First-principles data

Crystal	Space group	Case	Method	Average volume per atom [A^3/atom]	experiment
germanium(II) fluoride	Pnma, #62	-	DFT (r2SCAN)	16.4	GeF2 (P212121): volume = 16.73 Å³/atom (diffraction)
ThCoB	P4/nmm	-	DFT (r2SCAN)	16.3	-
Th2PbSb	R-3m	-	r2SCAN+rVV10	32.9	-
Cs3CuPdS4	Cmc2_1, #36	NSP calculation	DFT (r2SCAN)	31.2	-
MgSn2WO6	R3m, #160	-	hybrid DFT (HSE06)	13.2	-
dilithium nickel tetrafluoride	Pbam, #55	-	r2SCAN+U	9.8	-
Rb2ZrPdAs2	P-4m2, #115	-	r2SCAN+rVV10	26.8	-
Ga3SbP2	Imm2, #44	-	hybrid DFT (HSE06)	22.9	-
CaHg5TlF	P4/nmm, #129	-	r2SCAN+rVV10	22.9	-
BaHfAs2	P6_3/mmc, #194	-	r2SCAN+rVV10	26.0	-
tungsten(V) oxytribromide	C2/m, #12	NSP calculation	DFT (r2SCAN)	27.0	-
Ag2MgHfS4	P2/m, #10	-	r2SCAN+rVV10	19.1	-